Computed values

When tetragonal CdSr2Se2F2 (P-4m2) is calculated with DFT-PBEsol, the G_VRH is 27.99 GPa, the VRH Young's modulus is 71.74 GPa, the elastic stiffness c11 is 106.0 GPa, the elastic stiffness c12 is 24.25 GPa and the elastic stiffness c13 is 39.51 GPa.
We ran PET-OMAD-S (machine-learned potential) on monoclinic Ga2SeSTe (Cc) and found that its G_VRH is 18.30 GPa, its VRH Young's modulus is 43.37 GPa, its ω_max(Γ) of the simulation cell is 345.3 1/cm, its excess enthalpy over a mechanical mixture of I41md Ga2Se2Te and I41md Ga2S2Te is -0.087 meV atom⁻¹, its Poisson's ratio (Hill) is 0.185 and its polycrystalline longitudinal elastic wave velocity v_l is 3.169 km s⁻¹.
We ran DFT-PBEsol on monoclinic Cd2Sn2As2BiSb (C2) and found that its G_VRH is 17.85 GPa, its VRH Young's modulus is 47.09 GPa, its ω_max(Γ) of the simulation cell is 199.9 1/cm, its excess enthalpy over a mechanical mixture of I212121 CdSnAsSb and I212121 CdSnAsBi is 0.699 meV atom⁻¹, its Poisson's ratio (Hill) is 0.319 and its polycrystalline longitudinal elastic wave velocity v_l is 3.290 km s⁻¹.
We ran DFT-PBEsol on triclinic BaGe2O5 (P-1) and found that its G_VRH is 56.51 GPa, its VRH Young's modulus is 140.3 GPa, its ω_max(Γ) of the simulation cell is 765.9 1/cm, its Poisson's ratio (Hill) is 0.241, its polycrystalline longitudinal elastic wave velocity v_l is 5.221 km s⁻¹ and its S-wave velocity of the polycrystalline material is 3.049 km s⁻¹.
When SrSc2ZrO6 (P-3m1) is calculated with DFT-PBEsol, the G_VRH is 51.30 GPa, the VRH Young's modulus is 138.2 GPa, the elastic stiffness c11 is 209.2 GPa, the elastic stiffness c12 is 110.4 GPa and the elastic stiffness c13 is 116.4 GPa.
When TiCoIrSn (I-4m2) is calculated with SevenNet-0 (machine-learned potential) (remark: doubtful: it relaxed to a cell whose proportions differ from the given one's by over 8%), the G_VRH is 18.53 GPa, the VRH Young's modulus is 53.71 GPa, the elastic stiffness c11 is 209.6 GPa, the elastic stiffness c12 is 140.4 GPa, the elastic stiffness c13 is 184.4 GPa and the elastic stiffness c33 is 215.6 GPa.
We ran PET-OMat-S (machine-learned potential) on hexagonal AlScB4 (P6/mmm) (1/1 superlattice) and found that its G_VRH is 137.7 GPa, its VRH Young's modulus is 333.2 GPa, its elastic stiffness c11 is 551.6 GPa, its elastic stiffness c12 is 35.89 GPa, its elastic stiffness c13 is 42.05 GPa and its elastic stiffness c33 is 397.4 GPa.
We ran SevenNet-0+D3(BJ) (machine-learned potential) on orthorhombic VAlO4 (Cmcm) and found that its G_VRH is 48.06 GPa, its VRH Young's modulus is 124.5 GPa, its Poisson's ratio (Hill) is 0.295, its polycrystalline longitudinal elastic wave velocity v_l is 6.805 km s⁻¹, its S-wave velocity of the polycrystalline material is 3.671 km s⁻¹ and its θ_D from elastic constants is 548.3 K.
We ran SG4 on rhombohedral BaLi2Na2P2 (R-3m) and found that its G_VRH is 26.84 GPa, its VRH Young's modulus is 64.37 GPa, its elastic stiffness c11 is 78.87 GPa, its elastic stiffness c12 is 17.59 GPa and its elastic stiffness c13 is 17.53 GPa.
When CsRbLi2Cl4 (Amm2) is calculated with DFT-PBEsol, the G_VRH is 9.38 GPa, the VRH Young's modulus is 24.22 GPa, the ω_max(Γ) of the simulation cell is 369.2 1/cm, the Poisson's ratio (Hill) is 0.291, the polycrystalline longitudinal elastic wave velocity v_l is 3.346 km s⁻¹ and the S-wave velocity of the polycrystalline material is 1.817 km s⁻¹.
We ran PET-OMat-S (machine-learned potential) on tetragonal VW2Ta3 (P4/mmm) and found that its G_VRH is 49.73 GPa, its VRH Young's modulus is 138.4 GPa, its elastic stiffness c11 is 298.0 GPa, its elastic stiffness c12 is 167.4 GPa, its elastic stiffness c13 is 170.8 GPa and its elastic stiffness c33 is 298.7 GPa.
When orthorhombic Ba2KAsO5 (Immm) is calculated with SevenNet-l3i5 (machine-learned potential), the G_VRH is 29.15 GPa, the VRH Young's modulus is 75.35 GPa, the Poisson's ratio (Hill) is 0.292, the polycrystalline longitudinal elastic wave velocity v_l is 4.442 km s⁻¹, the S-wave velocity of the polycrystalline material is 2.406 km s⁻¹ and the θ_D from elastic constants is 309.9 K.
We ran PET-OMat-S (machine-learned potential) on trigonal Pt3NiCo5 (P31m) and found that its G_VRH is 99.25 GPa, its VRH Young's modulus is 257.1 GPa, its ω_max(Γ) of the simulation cell is 283.5 1/cm, its excess enthalpy over a mechanical mixture of P-3m1 Ni2Pt and P-3m1 Co2Pt is -4.116 meV atom⁻¹, its Poisson's ratio (Hill) is 0.295 and its polycrystalline longitudinal elastic wave velocity v_l is 5.022 km s⁻¹.
We ran MACE-MPA-0 (machine-learned potential) on tetragonal Pd5ZnAs (P4/mmm) and found that its G_VRH is 53.65 GPa, its VRH Young's modulus is 142.5 GPa, its elastic stiffness c11 is 190.0 GPa, its elastic stiffness c12 is 108.1 GPa, its elastic stiffness c13 is 113.6 GPa and its elastic stiffness c33 is 193.3 GPa.
When InGa2As2Sb (P3m1) is calculated with DFT-PBEsol, the G_VRH is 29.60 GPa, the VRH Young's modulus is 75.34 GPa, the elastic stiffness c11 is 96.76 GPa, the elastic stiffness c12 is 34.49 GPa, the elastic stiffness c13 is 29.59 GPa and the elastic stiffness c33 is 116.9 GPa.
We ran DFT-PBEsol on triclinic Cr2MnS4 (P-1) and found that its G_VRH is 44.90 GPa, its VRH Young's modulus is 106.4 GPa, its ω_max(Γ) of the simulation cell is 368.3 1/cm, its maximum atom-resolved spin moment is 3.726 μ_B, its Poisson's ratio (Hill) is 0.185 and its polycrystalline longitudinal elastic wave velocity v_l is 5.170 km s⁻¹. In the lab, Cr2MnS4 (Fd-3m) shows an ordered moment of 4.7 μB (for Mn, at 4.2 K, by neutron diffraction).